Simulation summary

* Ir-Rh-Co compound Ir5Rh4Co (#123): PET-OMat-S (machine-learned potential) volume 13.9 Å³ per atom
* ordered CsAl0.25Ga0.75H2 (#8): r2SCAN meta-GGA volume 22.8 Å³ per atom
* ZrV3Mo2Ge4 (zirconium vanadium molybdenum germanide) (#38): DFT (PBEsol) volume 15.0 Å³ per atom
* Fe-Co-Ir compound Fe13CoIr2 (#123): DFT (PBEsol) volume 11.6 Å³ per atom
* Co2C (Pnnm): DFT (PBEsol) volume 8.8 Å³ per atom [measured: volume = 9.38 Å³/atom (diffraction)]
* Ti-Cu-In compound Ti3Cu2In3 (#189): HISS (remark: doubtful) volume 17.6 Å³ per atom
* ordered Ba0.5Sr0.5InI3 (#146): SevenNet-l3i5 (machine-learned potential) volume 52.1 Å³ per atom
* NiHf (P31m): DFT (PBEsol) volume 15.4 Å³ per atom
* Sc-Au-In compound Sc2Au3In (#164): r2SCAN meta-GGA volume 19.3 Å³ per atom
* Cs2TiClBr5 (#107): HSE06 hybrid DFT volume 36.2 Å³ per atom
* Ta4Cr3WN4 (I4mm): HSE06 hybrid DFT volume 11.3 Å³ per atom
* ordered FeCu2Al2.5In1.5 (#5): DFT (PBEsol) volume 15.2 Å³ per atom